Simulation summary

Crystal & Symmetry & System & experiment & Functional & Volume [Å³/atom] \\
\hline
zinc tungsten oxide (ZnWO$_{4}$) & C2/m & spin-restricted & ZnWO4 (P2/c): volume 11.03 Å³/atom (diffraction) & DFT-r2SCAN & 13 \\
Ba2 F2 O2 & C2/m & - & - & DFT-r2SCAN & 18 \\
Al1 Ba1 F1 Ge1 & P3m1 & - & - & r2SCAN+rVV10 & 23 \\
thallium actinium selenide (TlAcSe$_{2}$) & I4$_{1}$/amd & - & - & DFT-r2SCAN & 34 \\
TiCuBe$_{2}$ intermetallic & Fm$\bar{3}$m & - & - & r2SCAN+rVV10 & 11 \\
calcium zirconium titanium oxide (Ca$_{4}$ZrTi$_{3}$O$_{12}$) & R3 & - & - & DFT-r2SCAN & 12 \\
potassium lutetium zinc germanide (K$_{2}$Lu$_{3}$Zn$_{6}$Ge$_{4}$) & P$\bar{3}$m1 & - & - & DFT-r2SCAN & 22 \\
Pd2ZnAl & Fm-3m & - & - & DFT-r2SCAN & 14 \\
Bi1 Br1 Te1 & P3m1 & - & - & r2SCAN+D4 & 36 \\
magnesium indium nitride (Mg$_{3}$In$_{2}$N) & P$\bar{3}$m1 & - & - & DFT-r2SCAN & 19 \\
TlInS2 & Fd-3m & - & TlInS2 (P63/mmc): volume 23.43 Å³/atom (diffraction) & r2SCAN+rVV10 & 24 \\
TiNi3H4 & Pm-3m & - & - & DFT-r2SCAN & 7 \\
Cu1 Hf1 K1 S2 Te1 & Cmcm & - & - & DFT-r2SCAN & 25 \\
Pb2SnF6 & P2/c & - & - & r2SCAN+rVV10 & 16 \\
yttrium zinc phosphide (Y$_{2}$Zn$_{3}$P$_{4}$) & P2$_{1}$/m & - & - & DFT-r2SCAN & 20 \\
Ag1 As1 Cl6 K2 & I4/m & - & - & r2SCAN+rVV10 & 26 \\